First-principles data

[r²SCAN+rVV10, corrected for spin-orbit coupling] chalcopyrite cadmium tin arsenide: enthalpy of formation = -0.18 eV per atom [experiment: formation enthalpy = -60.7 kJ/mol]
[HSE] In₂BP₃O₁₂ [P6₃/m]: cell parameter a = 8.255 Å, cell parameter along the c axis = 7.818 Å [experiment: a = 8.17, c = 7.737 Å (293 K, diffraction)]
[BLYP] 1T-tin diselenide (remark: it relaxed far from the starting structure): volume = 52.6 Å^3/atom [experiment: volume = 25.64 Å³/atom (diffraction)]
[SCAN] zinc-blende copper(I) iodide: enthalpy of formation = -0.14 eV per atom [experiment: formation enthalpy = -67.8 kJ/mol (298.15 K)]
[vdW-DF3-opt2] rock-salt EuS [Fm-3m] (remark: without LO-TO splitting): highest phonon wavenumber at q = 0 (without LO–TO splitting) = 216 cm⁻¹ [experiment: zone-centre TO phonon = 178 cm⁻¹ (300 K)]
[r²SCAN+D3] thallium bismuth telluride [R3̄m]: cell parameter a = 4.523 Å, cell parameter along the c axis = 23.551 Å [experiment: a = 4.527 Å (X-ray diffraction)]
[PBE+D3] Fe₂MnGa [Fm3̄m]: calculated band gap = 0.00 eV
[BLYP] strontium copper oxychloride [I4/mmm]: cell parameter a = 4.013 Å, cell parameter along the c axis = 17.394 Å [experiment: a = 3.97 Å]
[HSEsol] Heusler Co₂MnSi: magnetic moment = 1.26 μB/atom [experiment: saturation moment per atom = 1.27 μB]
[HSE] cubic niobium carbide: enthalpy of formation = -0.66 eV per atom [experiment: formation enthalpy = -140.6 kJ/mol (fcc, 298 K)]
[RPBE] monoclinic WO3 [P21/c]: calculated band gap = 1.47 eV [experiment: band gap = 2.7 eV]
[optB86b-vdW] antifluorite sodium selenide: cell parameter a = 6.800 Å [experiment: a = 6.82 Å (CaF2 type)]
[MS2] HfRh3 [Pm-3m]: enthalpy of formation = -0.78 eV per atom
[LC-ωPBE] cubic cesium lead chloride, r2SCAN+rVV10 optimized structure: calculated band gap = 6.99 eV
[MS2] cesium metavanadate [Pbcm]: enthalpy of formation = -2.42 eV per atom
[revPBE] stannite copper zinc germanium selenide: cell parameter a = 5.707 Å, cell parameter along the c axis = 11.408 Å [experiment: a = 5.61 Å (reported as stannite, Cu/Zn disorder likely, X-ray diffraction)]